{"compound": "tetragonal UPt2Si2 (uranium platinum silicide)", "space_group": "I4/mmm, #139", "measured": "UPt2Si2 (P4/nmm): ordered moment = 1.93 μB (for U, the component along c, beside a modulation of 0.72 μB, at 2.3 K, by neutron diffraction, on a single crystal)", "method": "mBEEF", "largest spin moment on one atom [μB]": 2.316}
{"compound": "tetragonal NdSH", "space_group": "P4/nmm, #129", "method": "DFT (PBEsol)", "largest spin moment on one atom [μB]": 2.878}